bcc Ta, P = 2 GPa; BLYP; elastic constant C44: 52.91 GPa; Poisson's ratio (Hill average): 0.378; longitudinal speed of sound in a polycrystal: 4.047 km/s; transverse speed of sound in a polycrystal: 1.790 km/s; elastic Debye temperature: 226.8 K [expt.: Ta (Im-3m) at ambient pressure: Poisson's ratio 0.342 (fiber), longitudinal speed of sound 4.16 km/s, transverse speed of sound 2.036 km/s (293 K), Debye temperature 240 K (compiled low-temperature limit); Ta (bcc, Im-3m) at ambient pressure: C44 81.8 GPa (single crystal, 300 K, adiabatic)]
PtPd$_2$NiSi$_4$ (Pm, monoclinic); PET-OMat-S (machine-learned potential); volume: 14 Å³ per atom
SrCaRuO4 (I4mm); RPBE; calculated band gap: 0.0 eV
ScGe$_2$SbTe$_5$ (P3m1, trigonal); rev-vdW-DF2; calculated band gap: 0.4 eV
ZrTiS$_2$Se$_2$, atomically thin sheet, uniaxially strained in-plane by +2%, normal to a shortest lattice vector; GFN1-xTB (tight binding); calculated smallest direct gap: 0.207 eV
MoCo$_3$ (Pm$\bar{3}$m, cubic); SevenNet-0 (machine-learned potential); volume: 12 Å³ per atom [expt.: MoCo3 (P63/mmc): volume 11.69 Å³/atom (diffraction)]
wurtzite Si$_{0.5}$Ge$_{0.5}$ (P6$_3$mc, hexagonal), ε$_{biax}$ = -0.8% in the (0001) plane; PBE (remark: without LO-TO splitting); highest zone-center phonon frequency: 405 cm⁻¹ [expt.: Si0.5Ge0.5 (diamond-type random alloy, Fd-3m): highest zone-centre phonon 490 cm⁻¹ (film, 300 K, Raman scattering)]
Ti$_2$VCN$_2$ (P$\bar{3}$m1, trigonal); PBE (remark: doubtful); formation energy: -1.2 eV per atom
NbWO$_4$ (Cmmm, orthorhombic); PBE; lattice constant a: 7.037 Å; lattice constant b: 7.101 Å; lattice constant c: 2.798 Å; density: 8.094 g/cm³; mean distance to the nearest neighbour: 2.009 Å; shortest distance from W to its first shell of neighbours: 1.972 Å
GaInAsN (P3m1); LDA; density: 6.277 g/cm³; mean distance to the nearest neighbour: 2.214 Å; lattice constant a: 3.565 Å; lattice constant c: 6.573 Å; mean distance from the N site to its 4 nearest neighbours: 2.120 Å
MgZnSSe (P3m1, trigonal); PET-MAD-S 1.6 (machine-learned potential); bulk modulus: 59 GPa
PbO, atomically thin sheet, in the SnO lattice; r2SCAN (remark: without LO-TO splitting); highest zone-center phonon frequency: 571 cm⁻¹
CoIrNiSi$_6$ (P3m1, trigonal); MACE-MPA-0 (machine-learned potential); shear modulus (Hill average): 44.44 GPa; Young's modulus (Hill average): 122.9 GPa; elastic constant C11: 229.1 GPa; elastic constant C12: 138.8 GPa; elastic constant C13: 144.4 GPa; elastic constant C33: 264.1 GPa
ScTaC$_2$ (P6$_3$/mmc, hexagonal), ε$_{biax}$ = +0.5% in the (11$\bar{2}$0) plane; PBE; calculated band gap: 0.0 eV
YAlO$_3$ (Cc, monoclinic); GW (G₀W₀@PBE); calculated band gap: 5.5 eV
BaTi2Sb2S (P4/mmm); WC; density of states within about 0.2 eV of the Fermi level: 0.954 states/eV per atom; spin polarisation near the Fermi level: 22.46 %; largest spin moment on one atom: 0.534 μB
Ca$_2$ZnO$_3$ (P$\bar{6}$m2, hexagonal); r2SCAN; hole mass (harmonic mean over directions): 1.931 m_e
stannite Cu$_2$ZnGeSe$_4$, ε$_{biax}$ = +3% in the (001) plane; PBEsol; strain normal to the (001) plane: -3.830 %
matlockite PbFCl; AM05 (remark: doubtful); hole mass (harmonic mean over directions): 0.920 m_e
Zn$_2$HfGeO$_6$ (R3, rhombohedral); MACE-MPA-0 (machine-learned potential); shear modulus (Hill average): 85.59 GPa; Young's modulus (Hill average): 218.8 GPa; elastic constant C11: 326.5 GPa; elastic constant C12: 136.6 GPa; elastic constant C13: 97.91 GPa; elastic constant C33: 211.8 GPa
ordered Sn$_{0.75}$Si$_{0.25}$O$_2$ (Cmmm, orthorhombic); GLLB-SC; mean electron effective mass: 0.27 electron masses
ScInAl$_2$N$_4$ (P3m1, trigonal), P = 1.5 GPa; PBE; calculated band gap: 1.6 eV
cubic SrSnO$_3$; rigid-ion Morse (force field); shear modulus (Hill average): 92.97 GPa; Young's modulus (Hill average): 232.5 GPa; elastic constant C11: 288.4 GPa; elastic constant C12: 88.65 GPa; elastic constant C44: 88.63 GPa; Poisson's ratio (Hill average): 0.250
ordered AlSb$_{0.25}$As$_{0.75}$ (P$\bar{4}$3m, cubic); PBEsol; formation energy: -0.3 eV per atom